First-principles data

Task: estimate the DFT (PBEsol) result for rhombohedral GaPd₂La (R3̄m).
Answer: average volume per atom 20.1 Å³/atom

Q: What does hybrid DFT (HSE06) give for α′-gallium sesquisulfide (Cc) (-1.5% uniaxial strain along [010])?
A: The average volume per atom is 22.1 Å³/atom.
When unstrained Ga2S3 (Cc) is measured, the volume is 21.34 Å³/atom (294 K, diffraction).

Task: estimate the DFT (r2SCAN) result for tetragonal Fe₃Ti₂Sc (P4/mmm).
Answer: average volume per atom 13.3 Å³/atom

Task: estimate the DFT (PBEsol) result for hexagonal Al₂Pd₃Y (P6/mmm).
Answer: average volume per atom 17.1 Å³/atom

Q: What does SevenNet-0 (machine-learned potential) give for hexagonal AlMo₂WC₂ (P6₃/mmc)?
A: The average volume per atom is 12.3 Å³/atom.

Q: What does hybrid DFT (HSE06) give for Ni2AgAl3 (P2/m)?
A: The average volume per atom is 13.2 Å³/atom.

Task: estimate the DFT (r2SCAN) result for tetragonal RuSrP (P4/nmm) (-0.8% biaxial strain in the (001) plane).
Answer: average volume per atom 24.2 Å³/atom

Q: What does SCAN+rVV10 give for orthorhombic ordered Sc₀.₇₅In₀.₂₅N (Pmmm) (+1.2% biaxial strain in the (010) plane)?
A: The average volume per atom is 11.8 Å³/atom.

Task: estimate the hybrid DFT (HSE06) result for tetragonal Ag₃Zr₂ (P4/nmm).
Answer: average volume per atom 19.4 Å³/atom

Task: estimate the rSCAN result for tetragonal Ge₅Si (I4̄m2).
Answer: average volume per atom 22.4 Å³/atom

Q: What does AIREBO (force field) give for cubic diamond (carbon) (-1.2% uniaxial strain along [111])?
A: The average volume per atom is 5.6 Å³/atom.
As measured, unstrained C (Fd-3m) has a volume of 5.67 Å³/atom (313 K, diffraction).

Q: What does r2SCAN+rVV10 give for trigonal PtHfTiSe₆ (P312)?
A: The average volume per atom is 23.5 Å³/atom.